Calculated properties

1. rocksalt SrSe: PBE+D3(BJ) average volume per atom 29.9 Å3/atom [experiment: volume = 30.23 Å³/atom (diffraction)]
2. Ni3Sn2Bi2 [Cm]: DFT-PBEsol average volume per atom 18.9 Å3/atom
3. Zr₃Mn₈Si [P3m1, trigonal], uniaxially strained by +1.2% along [0001]: CHGNet 0.3.0 (machine-learned potential) average volume per atom 13.7 Å3/atom
4. Ni6GeSi [P4/mmm], -1% biaxial strain in the (001) plane: PET-OMAD-S (machine-learned potential) average volume per atom 10.5 Å3/atom
5. tetragonal PbBi₂Nb₂O₉, under 16 GPa pressure: PBE+D3(BJ) average volume per atom 12.2 Å3/atom [experiment: PbBi2Nb2O9 (I4/mmm) at ambient pressure: volume = 13.78 Å³/atom (diffraction)]
6. AlGaSe₃ [R32, rhombohedral]: DFT (LDA) average volume per atom 20.6 Å3/atom
7. CrN [I4/mmm, tetragonal], uniaxially strained by -1.6% along [110]: SevenNet-l3i5 (machine-learned potential) average volume per atom 9.0 Å3/atom [experiment: unstrained CrN (Fm-3m): volume = 8.92 Å³/atom (diffraction)]
8. InGa₃Te₂Se₂ [P3m1, trigonal], (0001)-plane biaxial strain: +2%: PBE+D3(BJ) average volume per atom 29.0 Å3/atom